Simulation summary

GGA-PBE run on diamond-cubic Ge [Fd-3m], neutral H interstitial, 32-atom cell (remark: doubtful) finished: net spin moment of the cell = 0.148 μB, largest spin moment on one atom = 0.010 μB
AM05 run on PtPdGe2 [Pmc21], (010) surface, 6.2 Å film finished: work function = 4.7 eV
PET-OMat-S (machine-learned potential) run on gallium(III) antimonide, Hg_Ga center, 1/16 substitution finished: substitution energy = 0.7 eV
GGA-PBE run on PbSn [R3̄m], Ag_Pb center, 1/16 substitution (remark: doubtful: the k-mesh, or the interpolation on it, may be too coarse) finished: density of states within about 0.4 eV of the Fermi level = 0.592 states/eV per atom
GGA-PBE run on FeGa₂F₉ [P3̄m1] finished: formation energy = -2.4 eV per atom
GGA-PBEsol run on NaLiSrGeS₄ [I4̄] finished: hole mass (harmonic mean over directions) = 1.276 m_e, shear modulus (Hill average) = 16.81 GPa, Young's modulus (Hill average) = 44.20 GPa, highest zone-centre vibration of the computed cell = 414.4 cm⁻¹, longitudinal speed of sound in a polycrystal = 4.517 km/s
GGA-PBE run on In2Al3P5 [Cm], neutral Al-on-In antisite (site 1 of 2), 30-atom cell, from the pure elements (remark: doubtful: it includes the strain energy of another functional's geometry) finished: formation energy = -1.2 eV
GGA-PBE run on PbCaTiRuO₆ [I4̄] (remark: doubtful: the cell and its end members may not have kept one structure) finished: energy of mixing from PbCaRu2O6 and PbCaTi2O6 in the I-42m structure = -8.545 meV/atom
LDA run on Cd₃SeTe₂ [Imm2] (remark: doubtful: it includes the strain energy of another functional's geometry) finished: formation energy = -0.4 eV per atom
GGA-PBE run on InLiO(110) [P4/mmm], 6.4 Å thick film finished: surface energy = 0.4 J/m²
GGA-PBE run on zincblende gallium(III) nitride(110) [F4̄3m], 9.5 Å thick film finished: electron affinity = 4.0 eV; vs measured: GaN (P63mc): electron affinity = 4 eV
r²SCAN run on CaIn2 [P63/mmc], (11-20) surface, 4.9 Å film (remark: doubtful) finished: density of states within about 0.2 eV of the Fermi level = 0.672 states/eV per atom
GGA-PBE run on TaSiC₂ [P3m1], As_C center (next to 1 Si and 3 Ta), 25% As doping (remark: doubtful) finished: density of states within about 0.4 eV of the Fermi level = 0.323 states/eV per atom
GGA-PBEsol run on Ga4AsSb3 [Cm], (010) surface, 10.6 Å film finished: electron affinity = 4.1 eV
PBE+D3 run on zinc germanium dinitride [R3m], O_N center (next to 3 Ge and 1 Zn), 1/14 substitution (remark: doubtful: it includes the strain energy of another functional's geometry) finished: substitution energy = -0.9 eV
HSE06@PBE run on SnSiC₂ [P3m1], Bi_Sn center (site 3 of 3), 16.7% Bi doping finished: theoretical widest gap near the Fermi level = 0.923 eV, theoretical gap between filled and empty levels = 0.923 eV, net spin moment of the cell = 0.998 μB, largest spin moment on one atom = 0.239 μB
LDA run on Ti₃CN₂ [P3̄m1] finished: density of states within about 0.2 eV of the Fermi level = 0.397 states/eV per atom
PBE+D3(BJ) run on TiSnS₄ [P2/m] finished: volume = 20 Å³ per atom
LDA (VWN) run on rock-salt BaSe [Fm-3m], (001) surface, 13.1 Å film finished: theoretical smallest direct gap = 1.787 eV; vs measured: bulk BaSe (NaCl structure, Fm-3m): smallest direct gap = 3.66 eV (2 K, at X)
PET-OMAD-S (machine-learned potential) run on BeZnO₂(110) [I4̄2d], 7.6 Å thick film finished: surface energy = 1.3 J/m²
GGA-PBEsol run on polar orthorhombic hafnium dioxide(100) [Pca2₁], 7.8 Å thick film finished: ionization energy = 7.3 eV
MS2 run on SrGa₂H₂(112̄0) [P3̄m1], 6.7 Å thick film finished: work function = 3.6 eV
HSE06@PBE run on Zn₂SSe(112̄0) [R3m], 7.8 Å thick film finished: theoretical smallest direct gap = 3.252 eV
LDA run on rocksalt calcium monoselenide(110) [Fm3̄m], 10.4 Å thick film finished: electron affinity = 2.9 eV; vs measured: CaSe (Fm-3m): electron affinity = 2.32 eV (temperature dependence of conductivity and thermionic emission)
GGA-PBEsol run on CoRhAl(112̄0) [P3m1], 6.7 Å thick film finished: density of states within about 0.2 eV of the Fermi level = 1.088 states/eV per atom, spin polarisation near the Fermi level = -46.04 %, largest spin moment on one atom = 1.518 μB
LDA run on PbSi₂N₄ [I4̄2d], Sb_Pb center, 1/4 substitution (remark: doubtful) finished: net spin moment of the cell = 0.189 μB, largest spin moment on one atom = 0.038 μB
HSE06@PBE run on rocksalt lead sulphide(001), 8.8 Å thick film finished: theoretical band gap = 1.4 eV; vs measured: bulk PbS (Fm-3m): band gap = 0.41 eV (bulk)
PBE+D3(BJ) run on rhombohedral antimony tritelluride [R3̄m] finished: lattice constant a = 4.279 Å, lattice constant c = 30.08 Å; vs measured: a = 4.269, c = 30.465 Å (295 K, synchrotron powder diffraction)
GGA-PBE run on 2H-LiNbS2 [P63/mmc], (10-10) surface, 11.5 Å film (remark: doubtful: it includes the strain energy of another functional's geometry) finished: surface energy = 1.5 J/m²
GGA-PBE run on Hf2SSe2Te [P3m1], neutral S vacancy, 24-atom cell (remark: doubtful) finished: density of states within about 0.4 eV of the Fermi level = 0.379 states/eV per atom
PET-OMat-S (machine-learned potential) run on ZrWC₂ [P6̄m2] finished: elastic constant C44 = 112.4 GPa
LDA run on WC-type NbN [P-6m2], (11-20) surface, 13.2 Å film (remark: doubtful: it includes the strain energy of another functional's geometry) finished: surface energy = 3.7 J/m²